Calculated properties

PBE+rVV10L run on MnS2 (Fd-3m) finished: computed band gap = 0.00 eV; vs measured: MnS2 (Pa-3): band gap 2.0 eV (approximate value quoted from Zhou et al.)
LDA (VWN) run on hcp silver (P63/mmc), ε_biax = -2% in the (0001) plane finished: computed band gap = 0.00 eV; vs measured: unstrained Ag (phase not stated): band gap 0 eV (a metal, no gap)
r2SCAN run on tetragonal Al4 As1 P2 Sb1 (P-42m), ε_[110] = -3.6%, uniaxial finished: mean atomic volume = 22.7 Å³/atom
rVV10 run on monoclinic Br4 Pb1 Sn1 (P2/m), strained +1.8% in shear between [010] and [001] finished: electron effective mass = 0.37 m_0